{"formula": "In4AlGa3Se4Te4", "case": "two-dimensional structure", "xc": "PBE", "mean nearest-neighbour distance [Å]": 2.642, "vertical distance between the top and bottom atoms [Å]": 5.236, "a-axis length [Å]": 8.170, "mean separation ⟨d⟩ between gallium and its 4 closest neighbors [Å]": 2.613, "mean separation ⟨d⟩ between aluminum and its 4 closest neighbors [Å]": 2.566}
{"formula": "wurtzite aluminum nitride", "sg": "P63mc, No. 186", "case": "point defect C_N, under +0.75% of biaxial strain in the (0001) plane, 1 in 18", "xc": "MACE-MPA-0 (machine-learned potential)", "energy of substitution [eV]": 3.54}
{"formula": "Sc2Ge2Te5", "sg": "P-3m1, No. 164", "case": "point defect S_Te (next to 6 Ge), 1 in 20", "xc": "r2SCAN+rVV10", "a-axis length [Å]": 4.148, "lattice parameter c [Å]": 17.01, "avg. dopant–NN distance (6 neighbors) [Å]": 2.803, "ΔV/V (per-atom volumes) [%]": -1.483}
{"formula": "MnNi2", "sg": "I4/mmm, No. 139", "case": "(110) slab, 9.3 Å film", "xc": "PBE", "largest atomic spin magnetic moment [μB]": 3.752}
{"formula": "PbSb2Te4", "sg": "R-3m, No. 166", "case": "two-dimensional structure, 2 layers", "xc": "rev-vdW-DF2", "calculated band gap Eg [eV]": 0.39}
{"formula": "GeSi7", "sg": "Amm2", "case": "As substituting for Ge, 1 in 4", "xc": "LDA", "calculated largest energy gap near the Fermi level [eV]": 0.349, "calculated occupied-unoccupied gap [eV]": 0.000}
{"formula": "Sn2SeS3", "sg": "P-3m1", "case": "sheet, 3 layers", "xc": "HSEsol", "conduction band minimum below the vacuum level [eV]": 5.14}
{"formula": "SiO2", "sg": "P1", "case": "P substituting for O (site 6 of 8), 1 in 16", "xc": "LDA", "total spin magnetic moment of the cell [μB]": 1, "largest atomic spin magnetic moment [μB]": 0.311}
{"formula": "La2O2Se", "sg": "P-3m1", "xc": "PBEsol", "a-axis length [Å]": 4.046, "lattice parameter c [Å]": 7.093, "density ρ [g/cm^3]": 6.421, "mean nearest-neighbour distance [Å]": 2.531, "shortest interatomic distance [Å]": 2.388, "experiment": "a = 4.07, c = 7.124 Å (diffraction)"}
{"formula": "SnGe4STe4", "sg": "Cm, No. 8", "case": "point defect Sb_Te (site 4 of 4), 1 in 12", "xc": "revTPSS", "remark": "doubtful: it includes the strain energy of another functional's geometry", "energy of substitution [eV]": 0.72}
{"formula": "Ruddlesden-Popper barium orthoplumbate", "sg": "I4/mmm, No. 139", "case": "(001) slab, 13.3 Å film", "xc": "LDA", "conduction band minimum below the vacuum level [eV]": 2.26}
{"formula": "Y2PtZn", "sg": "P4/mmm, No. 123", "case": "point defect Y_i⁰, 32-atom cell", "xc": "PBE", "largest displacement of a host atom [Å]": 3.288}
{"formula": "SnGeSe2", "sg": "Pmc21", "case": "sheet, 2 layers", "xc": "LDA", "remark": "doubtful", "conduction band minimum below the vacuum level [eV]": 4.30}
{"formula": "TiSnS4", "sg": "P2/m, No. 10", "case": "two-dimensional structure, 2 layers", "xc": "PBE", "remark": "doubtful", "near-Fermi-level density of states (DOS, window half-width ≈ 0.2 eV) [states/eV per atom]": 0.142}
{"formula": "marcasite-type copper diselenide", "case": "(100) slab, 15.0 Å film", "xc": "PBE", "remark": "doubtful: it includes the strain energy of another functional's geometry", "surface energy σ [J/m2]": 0.32}
{"formula": "C2As2Te", "sg": "P-3m1, No. 164", "case": "point defect V_As⁰, 35-atom cell, from the pure elements", "xc": "PBE+D3(BJ)", "remark": "doubtful", "formation energy E_f [eV]": 2.80}
{"formula": "orthorhombic magnesium silicon nitride", "sg": "Pna21, No. 33", "case": "(010) slab, 13.0 Å film", "xc": "optB88-vdW", "remark": "doubtful: it includes the strain energy of another functional's geometry", "surface energy σ [J/m2]": 2.25}
{"formula": "V2RuCoSi2", "sg": "Pmn21", "case": "(100) surface, 3.7 Å film", "xc": "r2SCAN", "WF [eV]": 4.70}
{"formula": "WSiC2", "sg": "P63mc, No. 186", "case": "point defect Sb_Si, 1 in 8", "xc": "PBEsol", "near-Fermi-level density of states (DOS, window half-width ≈ 0.4 eV) [states/eV per atom]": 0.383}
{"formula": "B20 cobalt monosilicide", "case": "(001) slab, 17.7 Å film", "xc": "rVV10", "remark": "doubtful: it includes the strain energy of another functional's geometry", "surface energy σ [J/m2]": 2.06}
{"formula": "titanium disilicide (TiSi2)", "case": "(001)-oriented slab, about 7 Å thick", "xc": "PBEsol", "near-Fermi-level density of states (DOS, window half-width ≈ 0.2 eV) [states/eV per atom]": 0.458}
{"formula": "NaSn2", "sg": "Fmmm, No. 69", "case": "(100) slab, 11.6 Å film", "xc": "LDA", "remark": "doubtful", "near-Fermi-level density of states (DOS, window half-width ≈ 0.2 eV) [states/eV per atom]": 0.391}
{"formula": "ZrPtSiGe", "sg": "Pmm2, No. 25", "xc": "MACE-MPA-0 (machine-learned potential)", "remark": "doubtful: the cell and its end members may not have kept one structure", "energy relative to the composition-weighted average of ZrPtSi2 and ZrPtGe2 in their Pmma forms [meV per atom]": 10.78}
{"formula": "InGaPSb", "sg": "Pmc21, No. 26", "xc": "LDA", "calculated band gap Eg [eV]": 0.34}
{"formula": "HfGe2N4", "sg": "R3m", "case": "neutral Hf vacancy (6-fold site), 28-atom cell, from the pure elements", "xc": "PBE", "remark": "doubtful: it includes the strain energy of another functional's geometry", "formation energy E_f [eV]": 10.92}
{"formula": "MgZn3F8", "sg": "Immm, No. 71", "xc": "SevenNet-l3i5+D3(BJ) (machine-learned potential)", "transverse elastic wave velocity in the polycrystal [km s⁻¹]": 2.857, "Debye temperature from elastic wave velocities [K]": 420.2}
{"formula": "FeCoPtNi", "sg": "Pmmm, No. 47", "case": "point defect Au_Pt, under -1% of biaxial strain in the (001) plane ({001} on the underlying tetragonal axes), 25% Au", "xc": "PBEsol", "near-Fermi-level density of states (DOS, window half-width ≈ 0.4 eV) [states/eV per atom]": 0.827, "spin polarization near EF [%]": -51.14, "total spin magnetic moment of the cell [μB]": 22.06, "largest atomic spin magnetic moment [μB]": 2.857}
{"formula": "TaWS2Se2", "sg": "P3m1", "case": "Cl substituting for S (next to 3 W), 1 in 8", "xc": "LDA", "near-Fermi-level density of states (DOS, window half-width ≈ 0.4 eV) [states/eV per atom]": 0.366}
{"formula": "W2Mo5", "case": "(001) film, about 10 Å thick ({411} on the underlying cubic axes)", "xc": "r2SCAN", "near-Fermi-level density of states (DOS, window half-width ≈ 0.2 eV) [states/eV per atom]": 0.821}
{"formula": "MnGaGe", "sg": "P4/nmm", "case": "(001) surface, 5.9 Å film", "xc": "PBE", "mean nearest-neighbour distance [Å]": 2.639, "slab thickness d between the centres of the outermost atoms [Å]": 3.964, "shortest interatomic distance [Å]": 2.561}
{"formula": "HfTi5N6", "sg": "C2/m, No. 12", "case": "(100) slab, 9.0 Å film", "xc": "LDA", "mean nearest-neighbour distance [Å]": 2.037, "slab thickness d between the centres of the outermost atoms [Å]": 7.540, "shortest interatomic distance [Å]": 1.982}
{"formula": "sphalerite zinc selenide", "case": "(110) slab, 6.0 Å film", "xc": "PET-OMat-S (machine-learned potential)", "surface energy σ [J/m2]": 0.33, "experiment": "surface energy = 0.6 J/m² ((110) face, fracture energy, fracture experiments)"}